First-principles data

* Ca2AgAl7 (space group P4mm), neutral Al antisite on the Ag site, 40-atom cell: HSE12s density of electronic states g(E) within roughly 0.4 eV on either side of the Fermi level 0.214 states/eV per atom
* Sn2Ge3SeTe4 (space group Imm2): HSE06 hybrid DFT calculated electronic band gap 0.2 eV
* KYSiSe3S (space group P2_1): HSE06 hybrid DFT calculated electronic band gap 3.4 eV
* Sc3AlSe4Te2 (space group C2): HSE06 hybrid DFT ΔHf -1.5 eV per atom
* Al2AsSb (space group P3m1), neutral As vacancy defect (site 1 of 2), 32-atom cell: DFT (PBEsol) (remark: doubtful) total spin moment ms of the cell 0.327 Bohr magnetons, maximum spin magnetic moment on a single atom 0.024 Bohr magnetons
* LaRu2Sb2 (space group I4/mmm), (101) surface, 12.3 Å film: N12 (remark: doubtful: it includes the strain energy of another functional's geometry) surface formation energy 1.4 J m⁻²
* MnFe2Ni2 (space group R-3m): r2SCAN meta-GGA magnetization M 2.2 μB per atom
* Cd6S5Se (space group R3): DFT (PBEsol) calculated largest gap near EF 0.978 eV, calculated gap between the highest occupied and lowest unoccupied levels 0.978 eV
* W2RuSe4 (space group P-1), Br incorporated on the Se sublattice (site 3 of 4), 1 in 16: r2SCAN meta-GGA calculated largest gap near EF 0.630 eV, calculated gap between the highest occupied and lowest unoccupied levels 0.000 eV
* TiV3 (space group Cmcm), (001) face, 8.4 Å film: vdW-DF-C09 (remark: doubtful: it includes the strain energy of another functional's geometry) surface formation energy 2.7 J m⁻²
* MgPt3 (space group I4/mmm), neutral Mg vacancy defect, 32-atom cell, Mg-rich: DFT (PBEsol) defect formation energy 3.2 eV
* NbIrNiZn (space group I-4m2), Al incorporated on the Ni sublattice, 1 in 8: HSE06 hybrid DFT (remark: doubtful: it includes the strain energy of another functional's geometry) energy of substitution 0.4 eV
* UPtAl (space group P-62m), (10-10) face, 5.9 Å film: PBEsol+SOC (remark: doubtful: the cells may be in different spin or electronic states, so their differences needn't come from the stated change) surface formation energy 2.0 J m⁻²
* VWSn (space group I4/mmm), (101) face, 6.2 Å film: AM05 (remark: doubtful: it includes the strain energy of another functional's geometry) surface formation energy 2.4 J m⁻²
* Fe4Pd4Ni (space group I4/mmm), (110) surface, 11.4 Å film: r2SCAN meta-GGA (remark: doubtful: it includes the strain energy of another functional's geometry) surface formation energy 2.0 J m⁻²
* ScAgTe2O8 (space group Cmmm): HSE03 calculated minimum direct energy gap 0.608 eV
* beta′-Mg9Si5: HSE03 density of electronic states g(E) within roughly 0.4 eV on either side of the Fermi level 0.061 states/eV per atom
* silicon carbide (space group P3m1), Re incorporated on the Si sublattice (site 1 of 5), 1 in 20: AM05 calculated largest gap near EF 1.102 eV, calculated gap between the highest occupied and lowest unoccupied levels 0.000 eV; vs experiment: undoped SiC (α (hexagonal), P63mc): band gap = 3.0 eV
* Hf2RhZn (space group P4/mmm), (110) face, 9.3 Å film: SevenNet-0 (machine-learned potential) surface formation energy 1.4 J m⁻²
* pseudobrookite-type Sc2TiO5, (001) face, 20.0 Å film: DFT-LDA electron affinity χ 4.4 eV
* CaZrNi2Sb2 (space group R3m): r²SCAN+rVV10 (remark: doubtful: it includes the strain energy of another functional's geometry) ΔHf -0.8 eV per atom
* Sr9In3O2 (space group P-3), Pb substituting for In (site 1 of 2), 1 in 9: HSEsol density of electronic states g(E) within roughly 0.4 eV on either side of the Fermi level 0.654 states/eV per atom
* TiSi4C5 (space group Imm2), Ge incorporated on the C sublattice (next to 4 Si), 1 in 25: DFT (PBEsol) (remark: doubtful: the cell isn't fully relaxed) calculated largest gap near EF 0.630 eV, calculated gap between the highest occupied and lowest unoccupied levels 0.630 eV
* CsAuSe3 (space group C2/c), (010) surface, 13.1 Å film: PET-OMat-S+D3(BJ) (machine-learned potential) surface formation energy 0.3 J m⁻²
* Pd8Si2S (space group P-1), neutral Pd vacancy defect (13-fold site), 33-atom cell, from the pure elements: DFT (PBEsol) (remark: doubtful: it relaxed to a cell whose proportions differ from the given one's by over 8%) defect formation energy 1.0 eV
* Al3PAs2 (space group C2), neutral Al vacancy defect (site 3 of 3), 48-atom cell: mTASK calculated largest gap near EF 2.022 eV, calculated gap between the highest occupied and lowest unoccupied levels 0.000 eV
* Al6NAsSb4 (space group C2), Se incorporated on the Sb sublattice (site 1 of 4), 1 in 16: r²SCAN+SOC (remark: doubtful: it includes the strain energy of another functional's geometry) energy of substitution -1.2 eV
* Ni3CuAl2 (space group Cmmm), (100) face, 3.5 Å film: HSE12s (remark: doubtful: it includes the strain energy of another functional's geometry) surface formation energy 2.0 J m⁻²
* La8Ge3Se5 (space group R-3m), S incorporated on the Se sublattice (site 1 of 3), 1 in 10: DFT (PBEsol) energy of substitution -0.3 eV
* cryolite-type sodium hexafluoroscandate: r2SCAN meta-GGA a 5.535 angstrom, b-axis lattice constant 5.793 angstrom, unit-cell edge length c 9.669 angstrom; vs experiment: a = 5.602 Å (diffraction, on the paper's own axes)
* CaPtAs (space group Pmc21), (110) surface, 3.9 Å film: PET-OMat-S (machine-learned potential) surface formation energy 0.7 J m⁻²
* Ga7P3As2Sb2 (space group Cm), neutral Sb antisite on the P site (site 2 of 3), 42-atom cell: HSE06 hybrid DFT calculated largest gap near EF 0.274 eV, calculated gap between the highest occupied and lowest unoccupied levels 0.274 eV